Calculations on AlTe [Fm-3m] (on the lattice of GaTe) with rVV10 (remark: without LO-TO splitting) yield a highest phonon wavenumber at q = 0 (without LO–TO splitting) of 90 cm-1.
Calculations on BiScF6 [R-3] with r2SCAN (remark: doubtful; without LO-TO splitting) yield a highest phonon wavenumber at q = 0 (without LO–TO splitting) of 598 cm-1.
Calculations on Cs2SeI4 [I4/mmm] with r2SCAN+D3(BJ) (remark: without LO-TO splitting) yield a highest phonon wavenumber at q = 0 (without LO–TO splitting) of 138 cm-1.
Calculations on skippenite (Bi2Se2Te) with PET-OMat-S+D3(BJ) (machine-learned potential) (remark: without LO-TO splitting) yield a highest phonon wavenumber at q = 0 (without LO–TO splitting) of 164 cm-1. In experiments on Bi2Se2Te (R-3m), the highest zone-centre phonon is 159 cm⁻¹ (rhombohedral tetradymite-type, 300 K, polarised micro-Raman).
Calculations on tetragonal perovskite TiPbO3 (+1.5% shear strain between [001] and [100]) with r2SCAN (remark: without LO-TO splitting) yield a highest phonon wavenumber at q = 0 (without LO–TO splitting) of 741 cm-1. In the lab, unstrained TiPbO3 (tetragonal perovskite, P4mm) shows a highest zone-centre phonon of 626.8 cm⁻¹ (ceramic, 300 K, unpolarised Raman).
With r2SCAN+D3(BJ), we obtain for IO2F [Cc] (+2% biaxial strain in the (010) plane) (remark: doubtful: it relaxed to a cell whose proportions differ from the given one's by over 8%; without LO-TO splitting) a highest phonon wavenumber at q = 0 (without LO–TO splitting) of 892 cm-1.
With SevenNet-0 (machine-learned potential), we obtain for LiMg2GaS4 [I-42m] (remark: without LO-TO splitting) a highest phonon wavenumber at q = 0 (without LO–TO splitting) of 313 cm-1.
Calculations on MgZnTe2 [I-42d] with HSEsol+SOC (remark: without LO-TO splitting) yield a highest phonon wavenumber at q = 0 (without LO–TO splitting) of 263 cm-1.
Calculations on NiYGe2 [R-3m] with PET-OMat-S (machine-learned potential) (remark: without LO-TO splitting) yield a highest phonon wavenumber at q = 0 (without LO–TO splitting) of 235 cm-1.
Calculations on PtZr3 [Pm-3n] with HSE06 (remark: without LO-TO splitting) yield a highest phonon wavenumber at q = 0 (without LO–TO splitting) of 232 cm-1.
Calculations on PtSO4 [I-4] with PBEsol (remark: without LO-TO splitting) yield a highest phonon wavenumber at q = 0 (without LO–TO splitting) of 1019 cm-1.
With r2SCAN, we obtain for MnGa12 [Im-3] (remark: doubtful; without LO-TO splitting) a highest phonon wavenumber at q = 0 (without LO–TO splitting) of 176 cm-1.
With r2SCAN, we obtain for InSrBaAsO6 [F-43m] (remark: without LO-TO splitting) a highest phonon wavenumber at q = 0 (without LO–TO splitting) of 764 cm-1.
Calculations on InK3Br4 [I4/mmm] (+3.6% biaxial strain in the (001) plane) with PBEsol (remark: without LO-TO splitting) yield a highest phonon wavenumber at q = 0 (without LO–TO splitting) of 128 cm-1.
Calculations on Ag8SF6 [R-3] (+1.5% biaxial strain in the (10-10) plane) with r2SCAN (remark: without LO-TO splitting) yield a highest phonon wavenumber at q = 0 (without LO–TO splitting) of 354 cm-1.
With PBEsol, we obtain for ordered In0.5Al0.5P0.25Sb0.75 [R3m] (-2% biaxial strain in the (0001) plane) (remark: without LO-TO splitting) a highest phonon wavenumber at q = 0 (without LO–TO splitting) of 408 cm-1.
With PBEsol, we obtain for Ti4CO [P2/m] (remark: without LO-TO splitting) a highest phonon wavenumber at q = 0 (without LO–TO splitting) of 653 cm-1.
Calculations on Cr6N [P-31m] with PET-MAD-S 1.6 (machine-learned potential) (remark: without LO-TO splitting) yield a highest phonon wavenumber at q = 0 (without LO–TO splitting) of 701 cm-1.
With rVV10, we obtain for Ti2Sn2PtS10 [P-3m1] (remark: without LO-TO splitting) a highest phonon wavenumber at q = 0 (without LO–TO splitting) of 356 cm-1.
With MACE-MPA-0 (machine-learned potential), we obtain for AuLaO3 [R-3c] (remark: without LO-TO splitting) a highest phonon wavenumber at q = 0 (without LO–TO splitting) of 459 cm-1.
Calculations on ordered Ba0.5Ca0.5InN [Imma] with r2SCAN (remark: without LO-TO splitting) yield a highest phonon wavenumber at q = 0 (without LO–TO splitting) of 604 cm-1.
Calculations on ordered Ga0.25Al0.75As0.75Sb0.25 [Cm] (-1.5% biaxial strain in the (100) plane, other dimensions held) with SevenNet-l3i5 (machine-learned potential) (remark: without LO-TO splitting) yield a highest phonon wavenumber at q = 0 (without LO–TO splitting) of 343 cm-1.
Calculations on ordered SrPb2Te2.5S0.5 [C2/m] (on the lattice of Sr2Sn4Te5S) with MACE-MPA-0 (machine-learned potential) (remark: without LO-TO splitting) yield a highest phonon wavenumber at q = 0 (without LO–TO splitting) of 190 cm-1.
With PBEsol, we obtain for ZnCdMgTe2Se [C2] (remark: without LO-TO splitting) a highest phonon wavenumber at q = 0 (without LO–TO splitting) of 290 cm-1.
Calculations on PtMoTa2 [Fm-3m] with SevenNet-l3i5 (machine-learned potential) (remark: without LO-TO splitting) yield a highest phonon wavenumber at q = 0 (without LO–TO splitting) of 109 cm-1.
With r2SCAN, we obtain for Zn2SiO4-III [Pnma] (remark: without LO-TO splitting) a highest phonon wavenumber at q = 0 (without LO–TO splitting) of 1027 cm-1.
Calculations on GaPtHfLi [F-43m] with PBEsol (remark: without LO-TO splitting) yield a highest phonon wavenumber at q = 0 (without LO–TO splitting) of 396 cm-1.
With PBEsol, we obtain for Al3CuNiZnY3 [P-6] (remark: without LO-TO splitting) a highest phonon wavenumber at q = 0 (without LO–TO splitting) of 292 cm-1.
With SevenNet-0 (machine-learned potential), we obtain for NbYO4 [F-43m] (remark: without LO-TO splitting) a highest phonon wavenumber at q = 0 (without LO–TO splitting) of 925 cm-1. In experiments on NbYO4 (M fergusonite (monoclinic), C2/c), the highest zone-centre phonon is 815 cm⁻¹ (powder, Raman-active modes only, Raman spectroscopy).
With r2SCAN, we obtain for InTlBa2Br5Cl [P1] (on the lattice of Sr2TlInBr5Cl) (remark: without LO-TO splitting) a highest phonon wavenumber at q = 0 (without LO–TO splitting) of 201 cm-1.
With PBEsol, we obtain for ordered chalcopyrite SnZnP2 (-0.8% uniaxial strain along [001]) (remark: without LO-TO splitting) a highest phonon wavenumber at q = 0 (without LO–TO splitting) of 351 cm-1.
Calculations on Li3YSc2S3Te3 [P31m] with PET-OMAD-S (machine-learned potential) (remark: without LO-TO splitting) yield a highest phonon wavenumber at q = 0 (without LO–TO splitting) of 385 cm-1.